Computed values

compound	space group	system	experiment	functional	cell volume per atom [A^3/atom]
In$_{3}$P$_{2}$Sb	Cm	-	-	r2SCAN meta-GGA	29
rock-salt CdS	Fm-3m	+4.5% uniaxial strain along [001]	unstrained CdS (F-43m): volume = 24.81 Å³/atom (diffraction)	r2SCAN meta-GGA	21
ordered In$_{0.75}$Al$_{0.25}$P$_{0.75}$As$_{0.25}$	Cm	-	-	PET-OMat-S (machine-learned potential)	26
Sn$_{2}$MgPb$_{2}$S$_{5}$	R$\bar{3}$m	-	-	HSE06 hybrid DFT	24